DFT results

Task: estimate the r2SCAN+rVV10 result for willemite-II Si3N4 [#220].
Answer: theoretical largest spacing between adjacent energy levels near the Fermi level 4.607 eV and theoretical ε(lowest unoccupied) − ε(highest occupied) 4.607 eV
Experiment gives Si3N4 (amorphous) a band gap of 5.0 eV (approximate value).

Q: What does DFT-PBE give for potassium bromide (KBr) [#166] (-2.4% biaxial strain in the (111) plane)?
A: The theoretical largest spacing between adjacent energy levels near the Fermi level is 4.355 eV and the theoretical ε(lowest unoccupied) − ε(highest occupied) is 4.355 eV.
When unstrained KBr (NaCl structure, Fm-3m) is measured, the band gap is 7.49 eV.

Q: What does GFN1-xTB (tight binding) give for neutral Ge on the Si site (Ge(Si)) (site 4 of 5) in ordered Ge0.5Si2.5N4 [#6] (supercell of 28 atoms)?
A: The theoretical largest spacing between adjacent energy levels near the Fermi level is 4.078 eV and the theoretical ε(lowest unoccupied) − ε(highest occupied) is 4.078 eV.

Task: estimate the RPBE result for Si substituting for P (site 2 of 6) in AlBP2 [Pm] (1 in 12).
Answer: theoretical largest spacing between adjacent energy levels near the Fermi level 0.548 eV and theoretical ε(lowest unoccupied) − ε(highest occupied) 0.000 eV

Q: What does mBJ give for a N-on-O substitution (N(O)) in hafnium oxide (HfO2) [#137] (1 of 16 replaced)?
A: The theoretical largest spacing between adjacent energy levels near the Fermi level is 2.676 eV and the theoretical ε(lowest unoccupied) − ε(highest occupied) is 2.598 eV.
In experiments on undoped HfO2 (phase not stated), the band gap is 5.6 eV.

Q: What does HSE06@PBE give for neutral N on the Ga site (N(Ga)) in ordered In0.5Ga0.5N [#115] (supercell of 32 atoms)?
A: The theoretical largest spacing between adjacent energy levels near the Fermi level is 1.248 eV and the theoretical ε(lowest unoccupied) − ε(highest occupied) is 1.248 eV.
In the lab, In0.5Ga0.5N (alloy, wurtzite, P63mc) shows a band gap of 1.75 eV (film, 295 K, optical absorption).

Task: estimate the DFT-PBEsol result for ordered Rb0.5K0.5AlF4 [#65].
Answer: theoretical largest spacing between adjacent energy levels near the Fermi level 7.043 eV and theoretical ε(lowest unoccupied) − ε(highest occupied) 7.043 eV

Q: What does LAK give for Ge-III?
A: The theoretical largest spacing between adjacent energy levels near the Fermi level is 0.865 eV and the theoretical ε(lowest unoccupied) − ε(highest occupied) is 0.865 eV.

Q: What does DFT-PBEsol give for an Y-on-Zr substitution (Y(Zr)) (site 2 of 2) in ordered Hf0.25Zr0.75O2 [#38] (1 of 6 replaced)?
A: The theoretical largest spacing between adjacent energy levels near the Fermi level is 4.190 eV and the theoretical ε(lowest unoccupied) − ε(highest occupied) is 0.000 eV.

Q: What does DFT-PBE give for Be4 Mg1 S1 Se4 [#44]?
A: The theoretical largest spacing between adjacent energy levels near the Fermi level is 2.513 eV and the theoretical ε(lowest unoccupied) − ε(highest occupied) is 2.513 eV.

Q: What does DFT-PBEsol give for an ultrathin sheet of gallium telluride (GaTe)?
A: The theoretical largest spacing between adjacent energy levels near the Fermi level is 1.533 eV and the theoretical ε(lowest unoccupied) − ε(highest occupied) is 1.533 eV.

Task: estimate the DFT (LDA) result for a Sn-on-Ga substitution (Sn(Ga)) in zincblende GaP [#216] (1 of 16 replaced).
Answer: theoretical largest spacing between adjacent energy levels near the Fermi level 1.312 eV and theoretical ε(lowest unoccupied) − ε(highest occupied) 0.000 eV
In the lab, undoped GaP (cubic, F-43m) shows a band gap of 2.26 eV (300 K).

Task: estimate the DFT-r2SCAN result for lead sulfide (PbS2) [#72] (+1% biaxial strain in the (100) plane) (remark: doubtful).
Answer: theoretical largest spacing between adjacent energy levels near the Fermi level 0.294 eV and theoretical ε(lowest unoccupied) − ε(highest occupied) 0.294 eV

Task: estimate the DFT (LDA) result for a C-on-Ge substitution (C(Ge)) (site 4 of 4) in ordered Si0.5Ge0.5 [#1] (1 of 16 replaced).
Answer: theoretical largest spacing between adjacent energy levels near the Fermi level 0.342 eV and theoretical ε(lowest unoccupied) − ε(highest occupied) 0.342 eV
In experiments on Si0.5Ge0.5 (alloy, amorphous), the optical gap is 1.45 eV (film, hydrogenated a-Si,Ge:H, about 50 at.% Ge, glow discharge, Tauc plot).

Q: What does HSE06@PBE give for a N-on-O substitution (N(O)) (4-fold site) in sodium zinc oxide (Na2Zn2O3) [#96] (1 of 12 replaced)?
A: The theoretical largest spacing between adjacent energy levels near the Fermi level is 2.076 eV, the theoretical ε(lowest unoccupied) − ε(highest occupied) is 2.076 eV and the net spin magnetic moment per cell is 1 μB.

Task: estimate the HSE06@PBE result for neutral S on the Se site (S(Se)) in Pb3 S1 Se1 Te1 [#156] (supercell of 24 atoms).
Answer: theoretical largest spacing between adjacent energy levels near the Fermi level 0.900 eV and theoretical ε(lowest unoccupied) − ε(highest occupied) 0.900 eV